{"formula": "hawleyite (CdS)", "xc": "GGA-PBE", "V/N [Å3/atom]": 26.5, "measured": "volume 24.81 Å³/atom (diffraction)"}
{"formula": "Cu4In7Sn", "sg": "P-43m", "xc": "MACE-MPA-0 (machine-learned potential)", "V/N [Å3/atom]": 22.1}
{"formula": "Ag6CTe", "sg": "No. 187", "xc": "PET-OMAD-S (machine-learned potential)", "lowest Γ-point phonon frequency excluding acoustic modes (imaginary reported as negative) [cm-1]": -238.2}
{"formula": "marcasite-type RuAs2", "sg": "Pnnm", "case": "+1% uniaxial strain along [010]", "xc": "GW (G0W0 from PBE)", "remark": "doubtful: the k-points may have missed a band edge, or a crossing of bands", "calculated bandgap [eV]": 0.79, "measured": "unstrained RuAs2 (Pnnm): optical gap 0.8 eV (powder, 295 K, approximate, diffuse reflectance)"}
{"formula": "SnGe", "sg": "I-4m2", "case": "+1.2% uniaxial strain along [110]", "xc": "GGA-PBEsol", "V/N [Å3/atom]": 22.6}
{"formula": "MnS", "sg": "No. 216", "case": "at p = 2 GPa", "xc": "GGA-PBEsol", "ρ [g/cm^3]": 3.793, "mean nearest-neighbour (NN) spacing [angstrom]": 2.313, "shortest Mn nearest-neighbor distance [angstrom]": 2.313, "measured": "MnS (β, F-43m) at ambient pressure: density 3.289 g/cm³"}
{"formula": "Au3InSn4", "sg": "P-3m1", "case": "-2.25% biaxial strain in the (11-20) plane", "xc": "DFT-LDA", "calculated bandgap [eV]": 0.00}
{"formula": "LiIr", "sg": "No. 187", "xc": "GGA-PBEsol", "V/N [Å3/atom]": 13.1, "measured": "volume 13.36 Å³/atom (diffraction)"}
{"formula": "H4MgZnO4", "sg": "No. 12", "case": "uniaxial strain ∥ [010]: +0.75%", "xc": "PBE+D3(BJ)", "unit-cell parameter a [angstrom]": 10.67, "b lattice parameter [angstrom]": 3.209, "cell length c [angstrom]": 5.505, "ρ [g/cm^3]": 3.237, "mean nearest-neighbour (NN) spacing [angstrom]": 1.198, "minimum distance from Zn to its nearest neighbors [angstrom]": 2.127}
{"formula": "rhombohedral LiNbO3", "sg": "No. 161", "xc": "SevenNet-l3i5 (machine-learned potential)", "V/N [Å3/atom]": 11.1, "measured": "volume 10.62 Å³/atom (300 K, diffraction)"}
{"formula": "hcp Ni", "sg": "No. 194", "case": "biaxially strained by -1.6% in the (11-20) plane", "xc": "ADP (force field)", "lowest Γ-point phonon frequency excluding acoustic modes (imaginary reported as negative) [cm-1]": 139.5}
{"formula": "SnSe", "sg": "P63/mmc", "xc": "DFT-LDA", "remark": "doubtful", "density of states N(E) averaged over approximately EF ± 0.2 eV [states/eV per atom]": 0.215}
{"formula": "Ta", "sg": "No. 229", "xc": "revPBE", "density of states N(E) averaged over approximately EF ± 0.2 eV [states/eV per atom]": 1.336, "⟨vF⟩ [10⁵ m/s]": 5.945}
{"formula": "Mn2NiF6", "sg": "No. 136", "xc": "PBE+U", "E_f [eV/atom]": -2.76}
{"formula": "ZrS2", "case": "2D sheet, in the unit cell of SnS2", "xc": "r2SCAN meta-GGA", "calculated direct band gap [eV]": 2.032}
{"formula": "Ba2ZnAsBi", "sg": "No. 46", "xc": "RPBE+D3", "remark": "doubtful: it includes the strain energy of another functional's geometry", "E_f [eV/atom]": -0.81}
{"formula": "In2MnGeTe5", "sg": "No. 156", "xc": "rev-vdW-DF2", "ρ [g/cm^3]": 6.420, "mean nearest-neighbour (NN) spacing [angstrom]": 2.872, "unit-cell parameter a [angstrom]": 4.192, "cell length c [angstrom]": 16.91, "average of the 6 shortest interatomic distances from the In site [angstrom]": 3.070}
{"formula": "PbSi4CGe4", "sg": "No. 44", "case": "biaxially strained by +2% in the (001) plane", "xc": "r2SCAN meta-GGA", "density of states N(E) averaged over approximately EF ± 0.2 eV [states/eV per atom]": 0.112, "ΔE vs. the undeformed cell [meV atom⁻¹]": 7.053, "average in-plane stress (tensile positive) [GPa]": 2.734}
{"formula": "ZrTe2O8", "sg": "P-3m1", "xc": "PBE+D3(BJ)", "remark": "without LO-TO splitting", "highest-frequency Γ mode without LO–TO splitting [cm-1]": 940}
{"formula": "Sc2GaAlN4", "sg": "Imm2", "xc": "PET-MAD-S 1.6 (machine-learned potential)", "transverse sound velocity vt of the polycrystalline aggregate [km s⁻¹]": 5.631, "Debye temperature from elastic constants [K]": 853.4}
{"formula": "Cd3HgZn2S6", "sg": "No. 156", "xc": "PET-MAD-S 1.6 (machine-learned potential)", "remark": "without LO-TO splitting", "highest-frequency Γ mode without LO–TO splitting [cm-1]": 337}
{"formula": "pyrite-type GeO2", "case": "in the unit cell of RuO2", "xc": "PET-OMat-S (machine-learned potential)", "polycrystalline P-wave velocity [km s⁻¹]": 7.131, "transverse sound velocity vt of the polycrystalline aggregate [km s⁻¹]": 4.238, "Debye temperature from elastic constants [K]": 655.6, "measured": "unstrained GeO2 (amorphous): longitudinal speed of sound 3510 m/s, transverse speed of sound 2.21 km/s (290 K), Debye temperature 309 K (low-temperature limit)"}
{"formula": "KCrF3", "sg": "No. 221", "case": "at p = 8 GPa", "xc": "SevenNet-0 (machine-learned potential)", "V/N [Å3/atom]": 13.4, "measured": "KCrF3 (I4/mcm) at ambient pressure: volume 14.69 Å³/atom (diffraction)"}
{"formula": "cubic LaFeO3", "sg": "Pm-3m", "case": "at 5 GPa", "xc": "PW91", "density of states N(E) averaged over approximately EF ± 0.2 eV [states/eV per atom]": 0.504, "spin polarization around the Fermi energy [%]": -64.49}
{"formula": "TiMo", "sg": "Cmme", "xc": "GGA-PBE", "E_f [eV/atom]": -0.02}
{"formula": "GaP", "case": "in the unit cell of InP", "xc": "SCAN", "calculated bandgap [eV]": 0.29, "measured": "unstrained GaP (phase not stated): band gap 2.3 eV (rounded value)"}
{"formula": "Zn5SSe3Te", "sg": "No. 44", "case": "biaxially strained by +1.5% in the (001) plane", "xc": "GGA-PBEsol", "largest Se–ligand distance in the first coordination shell [angstrom]": 2.461, "ε⊥ (normal to the (001) plane) [%]": -1.836}
{"formula": "LiNiGa2", "sg": "No. 225", "xc": "GGA-PBE", "E_f [eV/atom]": -0.38}
{"formula": "Sc2GaAlO6", "sg": "No. 8", "xc": "SevenNet-0+D3(BJ) (machine-learned potential)", "lowest Γ-point phonon frequency excluding acoustic modes (imaginary reported as negative) [cm-1]": 75.00}
{"formula": "Pt", "xc": "GFN1-xTB (tight binding)", "V/N [Å3/atom]": 17.3, "measured": "volume 15.09 Å³/atom (diffraction)"}
{"formula": "Hf2Co12P7", "sg": "P-6", "case": "no spin", "xc": "LAK", "remark": "doubtful: it includes the strain energy of another functional's geometry", "energy difference ΔE relative to the calculation started from ferromagnetic (FM) order [meV per Co atom]": 112.4}
{"formula": "Fe4Co3Ni", "sg": "P4/mmm", "case": "+1.5% uniaxial strain along [110]", "xc": "MACE-MPA-0 (machine-learned potential)", "V/N [Å3/atom]": 11.7}